Simulation summary

## ordered InTe0.5Se0.5 [R3m], isolated sheet, 2-layer slab
r²SCAN+D3(BJ) results
remark: doubtful
ionization potential: 5.29 eV

## GeSb2S4 [R3m], Sn replacing Sb (site 1 of 2), 1 out of 8
r²SCAN+rVV10 results
remark: doubtful: it includes the strain energy of another functional's geometry
substitution energy E_sub: -0.49 eV

## Bi2Te3 [R-3m], isolated sheet, 2-layer slab
HSE06@PBE results
computed E_g: 0.84 eV
expt.: Bi2Te3 (rhombohedral tetradymite, R-3m): band gap 0.14 eV (film, 10 layers, 300 K, ARPES)

## AlB2-type NbB2 [P6/mmm], (10-11) face, 12.5 Å thick
DFT-PBEsol results
electronic density of states near the Fermi level (within about 0.2 eV): 0.264 states/eV per atom

## ordered Cs0.5Rb0.5Cl0.5I0.5 [R3m]
DFT-HSE06 results
computed E_g: 4.82 eV

## InGa3As4 [Amm2], Sn substituting for In, 1 in 4
DFT-PBE results
remark: doubtful
substitution energy E_sub: 0.64 eV

## CrB-type NbB [Cmcm], (001) face, 6.3 Å thick
DFT-PBE results
electronic density of states near the Fermi level (within about 0.2 eV): 0.347 states/eV per atom

## WTiHf2Si8 [C222]
DFT-PBE results
electronic density of states near the Fermi level (within about 0.4 eV): 0.311 states/eV per atom

## Sn3S2Se4 [Cm], isolated sheet, 2-layer slab
PBEsol+D3 results
remark: doubtful
ionization potential: 5.89 eV

## MoSSe, Cl substituting for Se in a sheet, 25% Cl
DFT (LDA) results
remark: doubtful
workfunction: 4.14 eV

## Pb2HfTiO6 [I4/m]
DFT (LDA) results
cell volume per atom: 12.5 Å^3/atom

## CoAuSi2 [Pmn21], (100) surface, 3.5 Å film
SevenNet-l3i5 (machine-learned potential) results
γ_surf: 0.96 J/m2

## In2O3 [C2/m], (001) surface, 19.8 Å film
DFT-PBEsol results
E_vac − E_CBM: 5.80 eV
expt.: In2O3 (Ia-3): electron affinity 4.5 eV

## wurtzite MgTe [P63mc], (10-10) surface, 11.9 Å film
PBE+D3 results
computed minimum vertical band gap: 2.505 eV
expt.: bulk MgTe (β, wurtzite, P63mc): band gap 3.49 eV (direct)

## Janus PtSSe [P3m1], sheet, 4 layers
PBE+D3(BJ) results
remark: doubtful
workfunction: 4.32 eV

## MnP-type PtSi, (100) face, 8.4 Å thick
DFT-PBE results
workfunction: 5.02 eV
expt.: PtSi (Pnma): work function 4.97 eV

## ordered ThSe0.5S2.5 [Pm]
r²SCAN+D3(BJ) results
bulk elastic modulus: 33 GPa

## CdSr2Si2O7 [P-42_1m]
DFT-r2SCAN results
m_e*: 0.46 m0

## InN [F-43m], O substituting for N, 1 in 16
DFT-r2SCAN results
substitution energy E_sub: -2.61 eV

## SnAuNi2 [P4/mmm], In replacing Sn, 1 out of 8
DFT-r2SCAN results
remark: doubtful: it includes the strain energy of another functional's geometry
substitution energy E_sub: -0.31 eV

## ordered In0.5Ga0.5Bi, (001) slab, t ≈ 15 Å, outermost Bi atoms replaced with Sb
DFT-PBE results
average nearest-neighbour interatomic distance: 3.002 angstrom
vertical distance between the top and bottom atoms: 13.22 angstrom
minimum distance d_min from a substitution site to any atom in the rest of the slab: 2.917 angstrom

## NbTaCN [R3m], neutral Ta vacancy, 28-site supercell
rev-vdW-DF2 results
electronic density of states near the Fermi level (within about 0.4 eV): 0.320 states/eV per atom

## 1T-PtTe2, neutral Te self-interstitial, 27-site supercell
DFT (LDA) results
electronic density of states near the Fermi level (within about 0.4 eV): 0.461 states/eV per atom

## WVN2 [Pmm2], Sn replacing W, x_Sn = 12.5%
DFT-r2SCAN results
remark: doubtful: the average over energy may be far from the value at the Fermi level itself, and can even change the other way
electronic density of states near the Fermi level (within about 0.4 eV): 0.397 states/eV per atom

## Ni2Ge3 [P-3m1], (10-10) surface, 7.0 Å film
WC results
electronic density of states near the Fermi level (within about 0.2 eV): 0.570 states/eV per atom

## GaBAsN [Cm]
DFT-PBEsol results
enthalpy of formation: -0.21 eV atom⁻¹

## Al6P5N [P31m], neutral P vacancy (site 2 of 2), 36-site supercell
DFT-r2SCAN results
remark: doubtful
net spin magnetic moment per cell: 0.247 μ_B
largest local magnetic moment (spin contribution): 0.018 μ_B

## PdSe2 [Pa-3]
DFT-r2SCAN results
electronic density of states near the Fermi level (within about 0.4 eV): 0.553 states/eV per atom

## CdAuLi2 [Fm-3m], neutral Cd-on-Au antisite defect, 32-site supercell
DFT-r2SCAN results
electronic density of states near the Fermi level (within about 0.4 eV): 0.280 states/eV per atom

## Ni2MoFe2 [C2/m]
DFT-PBEsol results
remark: doubtful: it includes the strain energy of another functional's geometry
enthalpy of formation: 0.08 eV atom⁻¹

## monoclinic Ga2O3
SevenNet-l3i5 (machine-learned potential) results
cell volume per atom: 11.0 Å^3/atom
expt.: volume 10.44 Å³/atom (273 K, diffraction)

## Be [P6_3/mmc], (11-20) face, 6.8 Å thick
DFT-PBE results
workfunction: 4.01 eV
expt.: Be (P63/mmc): work function 4.98 eV